Calculated properties

PtS2 in P-3m1, No. 164, uniaxial strain ∥ [11-20]: -0.5% by GFN1-xTB (tight binding) → volume 16.5 Å3/atom [experimental value: unstrained PtS2 (P-3m1): volume = 18.26 Å³/atom (diffraction)]
Ti2PbSrO6 in P4/mmm, No. 123, biaxial ε∥ = +2.25%, (001) plane by PBE → E(ε) − E(0) 11.39 meV atom⁻¹, half-trace of the in-plane stress tensor (compression negative) 6.548 GPa
ZnO in P63/mmc by GW (G₀W₀@PBE) → calculated bandgap energy 1.91 eV [experimental value: ZnO (phase not stated): band gap = 3.44 eV (direct, extrapolated to 0 K)]
ordered Hf0.75Zr0.25Se2 in P-1, No. 2 by PET-MAD-S 1.6+D3(BJ) (machine-learned potential) → GH 22.41 GPa, VRH-averaged elastic modulus E 54.77 GPa, highest zone-center phonon frequency of the computed cell 235.4 cm^-1, energy relative to the C2/m ordering 0.063 meV atom⁻¹, VRH Poisson's ratio 0.222
MnNaKF4 in I4mm, No. 107 by PBEsol (remark: doubtful) → directionally averaged hole effective mass (harmonic mean) 6.140 m0, maximum local spin moment 4.021 μB
In4CdMgS8 in F-43m, No. 216 by r2SCAN → directionally averaged hole effective mass (harmonic mean) 1.131 m0
Ru2CeSi2 in I4/mmm, No. 139, uniaxial strain ∥ [100]: -2% by PBEsol → volume 16.5 Å3/atom [experimental value: unstrained Ru2CeSi2 (I4/mmm): volume = 17.15 Å³/atom (diffraction)]
CdCl2-type MgCl2 by MACE-MPA-0+D3(BJ) (machine-learned potential) → volume 21.9 Å3/atom [experimental value: volume = 21.88 Å³/atom (diffraction)]
Nb2HfBa3O9 in P4/mmm, No. 123 by r2SCAN+rVV10 (remark: doubtful: it includes the strain energy of another functional's geometry) → formation enthalpy -3.37 eV/atom
ordered In0.5Ga0.5Te, two-dimensional (2D) nanosheet by PBE+D3 (remark: doubtful) → electron affinity (EA) 4.14 eV
Ag3Bi2SbS6 in P-3m1 by r2SCAN → directionally averaged hole effective mass (harmonic mean) 0.293 m0
Ga3As2Sb in Imm2, No. 44 by PBE → bulk modulus K 55 GPa